First-principles data

With hybrid DFT (HSE06), we obtain for Pb2SiO3(TeO3) [Pmc21] a calculated minimum direct band gap of 4.15 eV.
With hybrid DFT (HSE06), we obtain for Cu2AuTaTe4 [P-42m] a calculated minimum direct band gap of 2.12 eV.
Calculations on LiTmF4 [I41/a] with hybrid DFT (HSE06) (remark: 4f levels left out) yield a calculated minimum direct band gap of 10.46 eV.
Calculations on TlSiTe2 [P21/c] with hybrid DFT (HSE06) yield a calculated minimum direct band gap of 1.60 eV.
With hybrid DFT (HSE06), we obtain for Ba2ZnS3 [Cmc21] a calculated minimum direct band gap of 2.96 eV. When Ba2ZnS3 (Pnma) is measured, the band gap is 3.18 eV (powder, optical absorption spectrum).
With PBE0, we obtain for Li4SiO4 [P-43n] a calculated minimum direct band gap of 8.33 eV and a density ρ of 2.49 g/cm^3. In experiments on Li4SiO4 (P21/m), the density is 2.39 g/cm³ (theoretical density).
With hybrid DFT (HSE06), we obtain for aluminium oxyfluoride [Pnma] a calculated minimum direct band gap of 7.30 eV and a density ρ of 3.40 g/cm^3.
With hybrid DFT (HSE06), we obtain for NaLi2Cu3O6 [C2/m] a calculated minimum direct band gap of 2.85 eV and a density ρ of 4.42 g/cm^3.
With hybrid DFT (HSE06), we obtain for Rb6La2I7Br5 [P1] a calculated minimum direct band gap of 4.46 eV.
With hybrid DFT (HSE06), we obtain for LiBaCuS2 [I-4m2] a calculated minimum direct band gap of 1.75 eV.
With DFT-PBEsol, we obtain for Li5AlO4 [Pmmn] a calculated minimum direct band gap of 4.97 eV.
Calculations on Cs2InSbI6 [C2/m] with hybrid DFT (HSE06) yield a calculated minimum direct band gap of 0.41 eV.
Calculations on LiLuI4 [P2/c] with hybrid DFT (HSE06) yield a calculated minimum direct band gap of 3.98 eV.
With DFT (r2SCAN), we obtain for Na2SnCl4 [Imma] a calculated minimum direct band gap of 3.42 eV.
With r2SCAN+U, we obtain for Li3Fe(O2)3 [R-3] a calculated minimum direct band gap of 2.29 eV.
With r2SCAN+U, we obtain for disodium chromate [Fd-3m] a calculated minimum direct band gap of 3.01 eV.
With hybrid DFT (HSE06), we obtain for RbPbThF7 [P21/m] a calculated minimum direct band gap of 6.67 eV.
Calculations on BaMgI4 [I-42m] with hybrid DFT (HSE06) yield a calculated minimum direct band gap of 4.55 eV.
With hybrid DFT (HSE06), we obtain for gold monoiodide [P42/ncm] a calculated minimum direct band gap of 2.72 eV.
With DFT (r2SCAN), we obtain for lead(II) sulfide [P21/m] a calculated minimum direct band gap of 1.74 eV. Experiment gives PbS (rocksalt, Fm-3m) a smallest direct gap of 0.41 eV (300 K).
Calculations on Mg(SO3F)2·H2O [P2/c] with HSE06+D3 yield a calculated minimum direct band gap of 7.88 eV, a density ρ of 2.26 g/cm^3 and an E_compound − E_competing phases of 32 meV per atom.
With DFT (r2SCAN), we obtain for KZnSb5O12 [R-3m] a calculated minimum direct band gap of 3.27 eV.
With hybrid DFT (HSE06), we obtain for LuSc(BO3)2 [R-3] a calculated minimum direct band gap of 6.59 eV.
With hybrid DFT (HSE06), we obtain for magnesium tetrafluoroborate [P-3m1] a calculated minimum direct band gap of 10.32 eV.